Formula	Space group	Case	Functional	Remark	Result	lab value
CuInSn2P4	I-4	+2.4% uniaxial strain parallel to [001]	DFT (PBE)	-	elastic strain energy 2.749 meV/atom; stress along the uniaxial loading direction (positive for tension) 1.559 GPa	-
CsAu3Se2	P-3m1	-2.25% biaxial strain in the (10-10) plane, other dimensions held	MACE-MPA-0+D3(BJ) (machine-learned potential)	without LO-TO splitting	highest-frequency Γ mode without LO–TO splitting 238 1/cm	-
AuTeI	P21/c	-	r2SCAN+D4	doubtful: it includes the strain energy of another functional's geometry	ΔHf -0.25 eV/atom	-
BaSr2O3	P-3m1	P3m1 order with 33% unlike pairs	SevenNet-l3i5 (machine-learned potential)	-	relative energy vs. the P-3m1 ordering with 33% heteroatomic pairs 0.001 meV/atom	-
WTaCSi	R3m	-	PW91	doubtful: it includes the strain energy of another functional's geometry	ΔHf -0.14 eV/atom	-
Ba2ZnTeO6	Fm-3m	under biaxial strain of +2% in the (001) plane	PET-OMAD-S (machine-learned potential)	-	elastic strain energy 5.238 meV/atom; avg. in-plane stress (+ = tension) 2.838 GPa	-
IrPtO4	P-3m1	(0001) in-plane biaxial strain of +1.6%, no out-of-plane cell relaxation	r2SCAN+rVV10	-	density of electronic states g(E) within roughly 0.2 eV on either side of the Fermi level 0.459 states/eV per atom; elastic strain energy 9.133 meV/atom; avg. in-plane stress (+ = tension) 8.102 GPa	-
Zr2S3Se	-	sheet	r2SCAN+rVV10	doubtful: it includes the strain energy of another functional's geometry	ΔHf -1.72 eV/atom	-
Sn2Si2SO7	Cm	-	DFT (PBE)	-	electron band mass 0.32 mₑ	-
GaAl2BN4	Pmm2	at 2 gigapascals	HSE06@PBE	-	calculated energy band gap 3.00 eV	-
Sc4Te	P-421c	-	r2SCAN meta-GGA	-	density of electronic states g(E) within roughly 0.2 eV on either side of the Fermi level 0.860 states/eV per atom	-
carborundum	P63/mmc	-	PET-MAD-S 1.6 (machine-learned potential)	-	energy relative to the Pm phase -115.1 meV/atom	-
GeBiSbTe4	P2/m	(100) in-plane biaxial strain of +3%, no out-of-plane cell relaxation	DFT (PBE)	-	mean nearest-neighbour distance 2.995 Å; shortest Te nearest-neighbour distance 2.940 Å; longest Te bond length in the first coordination shell 3.519 Å	-
rocksalt lithium chloride	Fm-3m	under biaxial strain of +1% in the (111) plane	SevenNet-0 (machine-learned potential)	-	mean atomic volume 17.2 Å³/atom	unstrained LiCl (Fm-3m): volume 17.00 Å³/atom (diffraction)
fluorite-type Al2Cu	-	under biaxial strain of +1.5% in the (001) plane	DFT (PBEsol)	-	mean atomic volume 16.0 Å³/atom	unstrained Al2Cu (I4/mcm): volume 14.96 Å³/atom (diffraction)
Ru3NiSi8	R-3m	-	DFT (PBE)	-	ΔHf -0.26 eV/atom	-